Calculated properties

compound, space group, case, method, remark, highest zone-center phonon frequency [cm-1], lab value
Nb₂FeMn, "Fm-3m, #225", -, r2SCAN meta-GGA, without LO-TO splitting, 239, -
Sr2Ge4Sb3As, Cm, -, PET-OMAD-S (machine-learned potential), without LO-TO splitting, 183, -
LuZrPd₂Sb₂, "P-3m1, #164", -, r2SCAN meta-GGA, without LO-TO splitting, 184, -
wurtzite InN, P63mc, -1.6% uniaxial strain along [11-20], AM05, doubtful: the result may have an error that comes from the set-up or the analysis; without LO-TO splitting, 560, "InN (F-43m): highest zone-centre phonon 457 cm⁻¹ (film, Raman scattering)"
IrZnGa, "P-62m, #189", -, DFT (PBEsol), without LO-TO splitting, 248, -
SrHfPt, "P4/nmm, #129", -, DFT (PBEsol), without LO-TO splitting, 162, -
lime (CaO), -, "+3% [110] uniaxial strain, lateral dimensions fixed", rigid-ion Morse (force field), without LO-TO splitting, 395, unstrained CaO (Fm-3m): highest zone-centre phonon 295 cm⁻¹ (infrared dielectric response)
Au₅Pd, "R32, #155", -, EAM (force field), without LO-TO splitting, 137, -